DFT results

When Sn₄SSe₂Te (C2/m) is calculated with DFT-HSE06, the atomic volume is 27.7 A^3/atom.
We ran r2SCAN+SOC on Lu2ZrN3 (P-3m1) and found that its atomic volume is 12.7 A^3/atom.
When RhCdIn (Imma) is calculated with DFT-HSE06, the atomic volume is 20.9 A^3/atom.
When CsPSSe₂ (Immm) (+1.6% [100] uniaxial strain) is calculated with MS1, the atomic volume is 37.2 A^3/atom.
When PbGe₂Te₃ (Cm) is calculated with DFT (LDA), the atomic volume is 27.8 A^3/atom.
When Zr2Ta2CoIrSi4 (C222) is calculated with DFT-r2SCAN (remark: doubtful), the atomic volume is 16.2 A^3/atom.
When MgSc2CSn (P4/mmm) is calculated with DFT-PBEsol, the atomic volume is 17.7 A^3/atom.
In experiments on FeCo (Pm-3m), the volume is 11.66 Å³/atom (diffraction). We ran DFT-HSE06 on B2 FeCo (Pm3̄m) and found that its atomic volume is 11.8 A^3/atom.